Co1 P1 S3 in #12 by r²SCAN+D4 → spin contribution to the Co magnetic moment 2.44 μ_B [experiment: ordered moment 3.4 μB (monoclinic layered van der Waals, for Co, neutron diffraction)]
Sr2Co2O5 in Ima2 by rVV10 → spin contribution to the Co magnetic moment 2.44 μ_B, spin contribution to the O magnetic moment 0.33 μ_B [experiment: ordered moment 3.12 μB (for Co, give or take 0.13, the larger of two, on the octahedral site, at 10 K, by neutron diffraction, on a powder)]
L21 Co₂VGa by r2SCAN → spin contribution to the Co magnetic moment 1.12 μ_B, spin contribution to the V magnetic moment 0.01 μ_B
Heusler Co₂MnSi by LAK → spin contribution to the Co magnetic moment 1.14 μ_B, spin contribution to the Mn magnetic moment 3.20 μ_B [experiment: ordered moment 0.75 μB (Heusler, for Co), ordered moment 3.6 μB (L21, for Mn)]
C2 Co1 Lu1 in #38 by r²SCAN+D3 → spin contribution to the Co magnetic moment 0.00 μ_B
inverse spinel CoFe₂O₄ in #74 by LAK → spin contribution to the Co magnetic moment 2.57 μ_B, spin contribution to the Fe magnetic moment 3.90 μ_B
CoP in Pnma by rev-vdW-DF2 → spin contribution to the Co magnetic moment 0.00 μ_B
CoSb2O6 in P42/mnm by revPBE+D3 (remark: D3 may have made this false) → spin contribution to the Co magnetic moment 2.49 μ_B [experiment: ordered moment 3.3 μB (powder, for Co, neutron diffraction)]
cubic CoO in #225 by BEEF-vdW → spin contribution to the Co magnetic moment 2.42 μ_B [experiment: ordered moment 3.8 μB (NaCl type, for Co, extrapolated to 0 K)]
Co4 Nb2 O9 in #165 by PBE → spin contribution to the Co magnetic moment 2.42 μ_B [experiment: ordered moment 2.52 μB (trigonal, for Co, neutron diffraction)]
Co2 Na7 O6 in #15 by PBE+D3 → spin contribution to the Co magnetic moment 2.34 μ_B, spin contribution to the O magnetic moment 0.26 μ_B
C15 TaCo₂ by r²SCAN+rVV10 → spin contribution to the Co magnetic moment 1.50 μ_B
spinel CoCr₂O₄ in #227 by PBE+D3 (remark: D3 may have made this false) → spin contribution to the Co magnetic moment 2.21 μ_B, spin contribution to the Cr magnetic moment 2.30 μ_B
Heusler Co₂FeSi by LAK → spin contribution to the Co magnetic moment 1.61 μ_B, spin contribution to the Fe magnetic moment 3.20 μ_B [experiment: ordered moment 1.2 μB (L2_1 full Heusler, for Co, 300 K, XMCD at L2), ordered moment 2.6 μB (L2_1 full Heusler, for Fe, 300 K, XMCD at L2)]
calcite-type CoCO₃ by PBE0 → spin contribution to the Co magnetic moment 2.66 μ_B
Co1 Ge3 La1 in #107 by r2SCAN → spin contribution to the Co magnetic moment 0.00 μ_B